Simulation summary

AuScTe2 (P-3m1) by optB88-vdW -> mean atomic volume 26.6 A^3/atom
InCuAgPd3 (P3m1, trigonal) by MACE-MPA-0 (machine-learned potential) -> mean atomic volume 16.1 A^3/atom
wurtzite ZnTe by PET-MAD-S 1.6+D3(BJ) (machine-learned potential) -> mean atomic volume 28.0 A^3/atom; vs expt.: volume 27.59 Å³/atom (diffraction)
delafossite CoAgO2 (R-3m, rhombohedral) by DFT (PBE) -> mean atomic volume 11.0 A^3/atom
PdRuGe2 (Pmn21, orthorhombic), +1.5% biaxial strain parallel to (100) by PET-OMat-S (machine-learned potential) -> mean atomic volume 15.9 A^3/atom
TiNb3C3Si (P3m1, trigonal) by MACE-MPA-0 (machine-learned potential) -> mean atomic volume 12.4 A^3/atom
Al2Cu5Pt (R-3m, rhombohedral) by PET-OMAD-S (machine-learned potential) -> mean atomic volume 12.5 A^3/atom
ZnMg2O3 (P-3m1, trigonal) by DFT (PBE) -> mean atomic volume 9.8 A^3/atom
SnGeO2 (P4/nmm, tetragonal), +0.8% biaxial strain parallel to (001) by r²SCAN+rVV10 -> mean atomic volume 15.6 A^3/atom
Ge2Al2Te5 (P-3m1, trigonal), at 2 GPa by DFT (LDA) -> mean atomic volume 24.4 A^3/atom
Cu4Zn4AsP3 (P-43m), -1.5% biaxial strain in the (001) plane by DFT (LDA) -> mean atomic volume 14.4 A^3/atom
tetragonal SnK2Cl6 (P4/mnc, tetragonal) by MACE-MPA-0 (machine-learned potential) -> mean atomic volume 30.4 A^3/atom; vs expt.: volume 27.61 Å³/atom (diffraction)
MoSiC2 (P63mc, hexagonal), -2% biaxial strain parallel to (0001) by PW91 -> mean atomic volume 11.4 A^3/atom
AlScO3 (R32, rhombohedral) by rigid-ion Morse (force field) -> mean atomic volume 10.1 A^3/atom; vs expt.: AlScO3 (Pnma): volume 9.30 Å³/atom (293 K, diffraction)
anatase HfO2 (I41/amd, tetragonal), at 9 GPa by DFT (PBEsol) -> mean atomic volume 13.2 A^3/atom; vs expt.: HfO2 (P21/c) at ambient pressure: volume 11.53 Å³/atom (diffraction)
LiNaSe2 (P3m1, trigonal) by DFT (r2SCAN) -> mean atomic volume 22.6 A^3/atom